When ordered In<sub>2.5</sub>Al<sub>0.5</sub>N<sub>2</sub>P in P3m1, No. 156 (uniaxial strain ∥ [11-20]: -1%) is calculated with DFT (r2SCAN), the unit-cell parameter a is 3.663 Å, the unit-cell parameter c is 18.32 Å, the density is 5.650 g/cm^3, the mean nearest-neighbor separation is 2.165 Å, the smallest first-neighbour distance of nitrogen is 1.854 Å and the longest N bond length in the first coordination shell is 2.216 Å.

We ran hybrid DFT (HSE06) on Ca2MoO5 in C2 and found that its unit-cell parameter a is 10.49 Å, its cell length b is 4.356 Å, its unit-cell parameter c is 6.442 Å, its density is 3.504 g/cm^3, its mean nearest-neighbor separation is 1.944 Å and its conventional unit cell angle β is 124.4 °.

We ran DFT (r2SCAN) on BaHgAsF in P4/nmm and found that its unit-cell parameter a is 4.485 Å, its density is 7.658 g/cm^3, its mean nearest-neighbor separation is 2.742 Å, its smallest first-neighbour distance of barium is 2.664 Å and its longest Ba bond length in the first coordination shell is 2.664 Å.

When Ga<sub>4</sub>SnSb<sub>2</sub>Te in Fmm2, No. 42 (under biaxial strain of +2.4% in the (001) plane) is calculated with DFT (r2SCAN), the unit-cell parameter a is 8.936 Å, the cell length b is 26.75 Å, the unit-cell parameter c is 12.13 Å, the density is 5.283 g/cm^3, the mean nearest-neighbor separation is 2.664 Å and the smallest first-neighbour distance of tin is 2.621 Å.

When CaMn<sub>2</sub>Sb<sub>2</sub> in P-3m1, No. 164 (under biaxial strain of +3% in the (0001) plane) is calculated with DFT-PBEsol (remark: not the ground state), the unit-cell parameter a is 4.299 Å, the unit-cell parameter c is 7.360 Å, the density is 5.546 g/cm^3, the mean nearest-neighbor separation is 2.695 Å, the smallest first-neighbour distance of calcium is 3.149 Å and the longest Ca bond length in the first coordination shell is 3.149 Å. As measured, unstrained CaMn2Sb2 (P-3m1) has a = 4.52, c = 7.456 Å (single crystal, 120 K, single-crystal XRD).

We ran r2SCAN+D3(BJ) on C<sub>16</sub>H<sub>12</sub>N<sub>2</sub>O<sub>8</sub>PtS<sub>4</sub> in P-1, No. 2 (8 GPa) and found that its unit-cell parameter a is 7.192 Å, its cell length b is 7.165 Å, its unit-cell parameter c is 8.732 Å, its density is 2.972 g/cm^3, its mean nearest-neighbor separation is 1.213 Å and its smallest first-neighbour distance of platinum is 2.265 Å. In the lab, C16H12N2O8PtS4 (P-1) shows a = 7.701, b = 8.451, c = 8.682 Å (173 K, X-ray diffraction, on the paper's own axes).

When Ba<sub>3</sub>GeAlSn<sub>2</sub> in Imm2, No. 44 (uniaxial strain ∥ [100]: -4.5%) is calculated with DFT (r2SCAN), the unit-cell parameter a is 4.374 Å, the cell length b is 5.302 Å, the unit-cell parameter c is 20.63 Å, the density is 5.199 g/cm^3, the mean nearest-neighbor separation is 3.018 Å and the smallest first-neighbour distance of aluminum is 2.498 Å.

When BaIn<sub>2</sub>O<sub>4</sub> in P2<sub>1</sub>/m, No. 11 (under biaxial strain of +1.6% in the (100) plane) is calculated with DFT (r2SCAN), the unit-cell parameter a is 6.351 Å, the cell length b is 4.428 Å, the unit-cell parameter c is 8.225 Å, the density is 6.337 g/cm^3, the mean nearest-neighbor separation is 2.238 Å and the smallest first-neighbour distance of indium is 2.155 Å.